Q: What does r²SCAN+rVV10, with independent particles give for rock-salt YSb [Fm-3m]?
A: The film's extinction coefficient k at 193 nm is 1.79 and the film's refractive index n at 193 nm is 1.66.

Task: estimate the a fit to the RPA's screening (on r²SCAN's bands) result for Mg2 Si1 [Fm3̄m].
Answer: inverse range of the screening 1.13 Å⁻¹

Task: estimate the Slack's formula on r²SCAN's elastic constants result for Al1 In1 O3 [P6₃/mmc].
Answer: lattice thermal conductivity at 300 K by Slack's formula 14.57 W/(m K)

Task: estimate the HSE06, of the electrons alone, at long wavelengths result for Be1 Cd4 S5 [I4̄].
Answer: birefringence 0.006 and refractive index 2.280

Q: What does HSE06+D3 give for La5O2NS4 [C2/m]?
A: The formation energy is -2.79 eV per atom.

Task: estimate the r²SCAN+rVV10 result for Au1 Ga1 Sn1 [P4/nmm].
Answer: bulk modulus 84 GPa

Task: estimate the r²SCAN+rVV10 result for two-layer pseudowollastonite (CaSiO3) [C2/c].
Answer: density 2.96 g/cm³, energy above competing phases 16 meV/atom and cohesive energy 6.42 eV/atom
In the lab, it shows a density of 2.905 g/cm³ (α, pseudowollastonite).

Q: What does r2SCAN meta-GGA give for the (331) surface of ordered Cd₀.₇₅Zn₀.₂₅Se [P4̄3m]?
A: The surface energy is 0.49 J/m².

Q: What does HSE06 hybrid DFT give for M'-type LuTaO₄?
A: The calculated least direct gap is 6.11 eV.

Task: estimate the HSEsol result for Bi4 O7 [P1̄].
Answer: calculated band gap 2.39 eV
As measured, it has a band gap of 1.82 eV (powder, UV-vis diffuse reflectance).

Q: What does PBEsol, with HSE06's band energies give for SnP2S6 [R3] (remark: not converged)?
A: The momentum relaxation time of holes is 9 fs, the hole mobility along c, where the crystal is tetragonal, trigonal or hexagonal is 0.0 cm²/(V s), the hole mobility from full matrix elements, along the best axis is 20 cm²/(V s), the weighted hole mobility, the mobility times the density-of-states mass to the power 3/2 is 120 cm²/(V s) and the hole mobility in the basal plane, where the crystal is tetragonal, trigonal or hexagonal is 20 cm²/(V s).

Q: What does r2SCAN meta-GGA give for Zr(SO4)2 [Pnma]?
A: The density is 3.63 g/cm³, the energy above competing phases is -108 meV/atom and the cohesive energy is 5.16 eV/atom.
Measurements on it find a density of 3.71 g/cm³ (α, single crystal, direct density measurement).

Task: estimate the r2SCAN meta-GGA result for the (112) surface of Nb1 Ni1 Si1 [Pnma] (spin-unpolarized).
Answer: surface energy 2.46 J/m²

Q: What does r2SCAN meta-GGA give for C1 Nb3 Si1 [Cmcm]?
A: The resistivity at 300 K of a square wire 8 nm wide in r2SCAN, with any correction for spin-orbit coupling is 33.8 μΩ cm, the Drude lifetime of the electrons at 300 K in r2SCAN, with any correction for spin-orbit coupling is 9.3 fs, the phonon-limited resistivity at 77 K by Ziman's formula in r2SCAN, with any correction for spin-orbit coupling is 4.27 μΩ cm, the plasma energy in r2SCAN, with any correction for spin-orbit coupling is 3.65 eV, the rise of the phonon-limited resistivity with temperature at 300 K in r2SCAN, with any correction for spin-orbit coupling is 0.407 % per K and the ratio of the highest to the lowest resistivity by direction is 2.52.

Task: estimate the r²SCAN+rVV10, averaged at 300 K result for In1 Sb1 Te3 [R3m].
Answer: mean hole mass 0.39 mₑ

Q: What does r²SCAN+U give for double perovskite LiLa₂NbO₆?
A: The lattice thermal conductivity along a at 300 K by the Boltzmann equation in r2SCAN+U is 2.17 W/(m K), the lattice thermal conductivity along b at 300 K by the Boltzmann equation in r2SCAN+U is 1.63 W/(m K), the lattice thermal conductivity along c at 300 K by the Boltzmann equation in r2SCAN+U is 2.18 W/(m K), the lattice thermal conductivity in its best direction at 300 K by the Boltzmann equation in r2SCAN+U is 2.27 W/(m K), the free path beyond which half of the heat is carried at 300 K by the Boltzmann equation in r2SCAN+U is 18.8 nm and the mean lattice thermal conductivity with one isotope of each element at 300 K by the Boltzmann equation in r2SCAN+U is 2.02 W/(m K).

Q: What does at 0 K, r²SCAN give for O9 V2 Zn4 [P2₁]?
A: The largest clamped Pockels coefficient r is 2.06 pm/V, the largest clamped n³r over the permittivity along the field is 1.30 pm/V and the clamped n³r in the best direction is 17.8 pm/V.

Task: estimate the AMSET without the carriers' screening of phonons (r²SCAN's bands fitted to HSE06's, with spin-orbit coupling) result for Bi2 Ca3 Te6 [R3̄m].
Answer: share of polar phonons in the pure crystal's scattering of electrons at 600 K 98 %, ratio of the best axis's peak power factor with electrons at 600 K by AMSET to the worst axis's at that doping 97.8, peak power factor with electrons at 600 K by AMSET along the best axis 4.3 μW/(cm K²), conductivity with 10¹⁹ electrons per cm³ at 600 K by AMSET 40 S/cm and mobility with 10¹⁹ electrons per cm³ at 600 K by AMSET 25 cm²/(V s)

Task: estimate the r2SCAN meta-GGA result for ZrNbO4F [Cc].
Answer: volume 12.9 Å³ per atom

Task: estimate the phonons alone in PBEsol, at 300 K, with spin-orbit coupling result for Si1 Ta2 [I4/mcm].
Answer: phonon-limited resistivity at 300 K, with spin-orbit coupling 39.76 μΩ cm and mean free path of electrons at 300 K, with spin-orbit coupling 6.8 nm

Task: estimate the phonons alone in r²SCAN, at 300 K result for Sc4N3 [R-3m].
Answer: mean free path of electrons at 300 K 12.0 nm and phonon-limited resistivity at 300 K 23.16 μΩ cm

Task: estimate the r2SCAN meta-GGA result for Cu8 Mn1 [I4/mmm].
Answer: density 8.80 g/cm³, energy above competing phases 20 meV/atom, cohesive energy 3.82 eV/atom and states at Fermi level 0.37 per eV per atom

Q: What does r2SCAN meta-GGA give for Cu3 S4 Si1 [Pmn2₁]?
A: The magnetic moment is 0.00 μB per atom.

Q: What does Meep, on r²SCAN with the gap of HSE06 give for brannerite-type ZnV₂O₆?
A: The wire-grid extinction ratio at 248 nm is 38.9 dB and the wire-grid transmittance at 248 nm is 33 %.